Calculated properties

B1-MoN by PET-OMAD-S (machine-learned potential) -> atomic volume 9.9 A^3/atom; vs experiment: MoN (P63mc): volume = 10.01 Å³/atom (diffraction)
rhombohedral BiAlO3 in R3m, rhombohedral, +1.5% biaxial strain in the (0001) plane by DFT-LDA -> atomic volume 10.9 A^3/atom
cubic PdSe2 in Pa-3, cubic, +0.75% biaxial strain in the (110) plane by r²SCAN -> atomic volume 20.3 A^3/atom; vs experiment: unstrained PdSe2 (Pbca): volume = 21.20 Å³/atom (diffraction)
tetragonal SrPbZrNbO6 in P4mm, tetragonal, at 5 GPa by GGA-PBEsol -> atomic volume 13.3 A^3/atom
rhombohedral LiTaO3 in R3, rhombohedral, R3 order with 71% unlike pairs by GGA-PBE -> atomic volume 12.4 A^3/atom; vs experiment: LiTaO3 (R3c): volume = 10.56 Å³/atom (diffraction)
monoclinic ordered Ta0.5Nb0.5P2 in Cm, monoclinic by AM05 -> atomic volume 15.5 A^3/atom
AuCrO2 in C2/m by r²SCAN -> atomic volume 12.0 A^3/atom
tetragonal InGa3Al2N6 in P-4m2, tetragonal, -0.75% biaxial strain in the (110) plane by GGA-PBE -> atomic volume 11.9 A^3/atom
MnP-type NiSi in Pnma, orthorhombic, +0.8% biaxial strain in the (001) plane by MACE-MPA-0 (machine-learned potential) -> atomic volume 12.2 A^3/atom; vs experiment: unstrained NiSi (Pnma): volume = 12.09 Å³/atom (diffraction)
TiSiN in I41md by r²SCAN (remark: doubtful) -> atomic volume 11.4 A^3/atom
4H-SiC in P63mc, hexagonal, +1% uniaxial strain along [11-20] by GFN1-xTB (tight binding) -> atomic volume 11.4 A^3/atom; vs experiment: unstrained SiC (R3m): volume = 10.33 Å³/atom (diffraction)
orthorhombic Be2ZnF6 in C222, orthorhombic by r²SCAN -> atomic volume 14.9 A^3/atom